Formula & Symmetry & System & Method & Remark & CBM effective mass [m₀] & lab value \\
\hline
trigonal Se & P3₁21, No. 152 & under +4.5% shear between [112̄0] and [0001] & rev-vdW-DF2 & doubtful: it relaxed to a cell whose proportions differ from the given one's by over 8% & 0.10 & - \\
orthorhombic Ca₃AlN₃ & Cmcm, No. 63 & - & PBEsol & doubtful: the gap is so narrow that the bands may be inverted & 0.17 & - \\
trigonal Sn₄HfS₄Se₆ & P3m1, No. 156 & in the unit cell of Sn₄GeS₄Se₆ & r2SCAN+D3(BJ) & - & 0.43 & - \\
α-CF4 & C2/c & at 1 GPa & LDA & - & 1.38 & - \\
hexagonal ZnSnSSe & P6₃mc, No. 186 & +1% (0001) biaxial strain & GLLB-SC & doubtful & 0.46 & - \\
orthorhombic PbCO₃ & Pmmn, No. 59 & - & TASK & doubtful & 3.50 & - \\
triclinic C₉H₇N₅ & P1̄, No. 2 & under an applied pressure of 3 GPa & r2SCAN+D3(BJ)-ATM & - & 2.48 & - \\
monoclinic Bi₂AlS₄Cl & C2/m, No. 12 & - & vdW-DF3-opt1 & doubtful: it relaxed to a cell whose proportions differ from the given one's by over 8% & 0.29 & - \\
rhombohedral RbI & R3m, No. 160 & - & PBEsol & - & 0.33 & RbI (Fm-3m): electron mass 0.365 mₑ (the bare band mass, the polaron's being 0.72) \\
keatite (SiO₂) & - & - & PBEsol & - & 0.54 & SiO2 (amorphous): electron mass 0.5 m_e (film, tunnelling effective mass, thermally grown thin oxide, Fowler-Nordheim tunnelling) \\
tetragonal Ba₅Bi₂OSe & P4/mmm, No. 123 & in the unit cell of Ba₅Bi₂OTe & SCAN & - & 0.24 & - \\
monoclinic C₆H₂F₄O₂ & P2₁/c, No. 14 & under an applied pressure of 3 GPa & r2SCAN+D3(BJ) & - & 0.59 & - \\
triclinic C₃₄H₄₄ & P1̄, No. 2 & under an applied pressure of 1 GPa & BEEF-vdW & - & 4.15 & - \\
trigonal Zn₂PbS₃ & P3̄m1, No. 164 & - & r2SCAN & - & 0.22 & - \\
CuPN2 & I-42d & - & r2SCAN & - & 0.41 & - \\
PbZn3Te4 & I-42m & - & PBEsol & - & 0.20 & - \\
Zn3Se2Te & P31m & - & PBEsol & - & 0.09 & - \\
Pb3SnHf2O9 & P4/mmm & at 1.5 GPa & LDA & doubtful & 0.28 & - \\
monoclinic K₂Hg₂STeSe & Cm, No. 8 & - & PBEsol & - & 0.12 & - \\
orthorhombic Zn₄SSe₃ & Amm2, No. 38 & uniaxial [010] strain of -1% & r2SCAN & - & 0.15 & - \\
trigonal Zr₂SnS₆ & P3̄m1, No. 164 & -3.6% (0001) biaxial strain & r2SCAN+D3(BJ) & - & 0.49 & - \\
HfSeH2 & R3m & - & GLLB-SC & - & 0.34 & - \\
tetragonal GeBr₄ & I4̄2m, No. 121 & under an applied pressure of 1.5 GPa & rVV10 & doubtful & 0.89 & - \\
BaScAgSe3 & P21/m & -0.8% biaxial strain in the (001) plane & r2SCAN & - & 0.54 & - \\
baddeleyite-type TiO₂ & - & uniaxial [010] strain of +2% & GLLB-SC & - & 2.01 & unstrained TiO2 (anatase, I41/amd): electron mass 1 m_e (single crystal) \\
CuCd2GaS4 & I-42m & -0.5% uniaxial strain along [001] & PBEsol & - & 0.10 & - \\
tetragonal CO₂ & P4₂/mnm, No. 136 & under an applied pressure of 1 GPa & sX-LDA & - & 0.67 & - \\
Y2SeO5 & Aem2 & - & rVV10 & - & 1.85 & - \\
tetragonal Ba₂AgSbO₆ & I4/m, No. 87 & - & PBEsol & doubtful & 1.94 & - \\
Pb3SeO6 & R-3 & on the lattice of Ba3SeO6 & r2SCAN+rVV10 & - & 0.47 & - \\
rhombohedral LiSc₂BiO₆ & R3, No. 146 & -2.25% (0001) biaxial strain, out-of-plane dimension fixed & HSE06 & - & 0.76 & - \\
LiNbO3-type MgTiO₃ & R3c, No. 161 & uniaxial ε_[11̄00] = +2.25%, ε⊥ = 0 & HSE06 & doubtful & 1.80 & - \\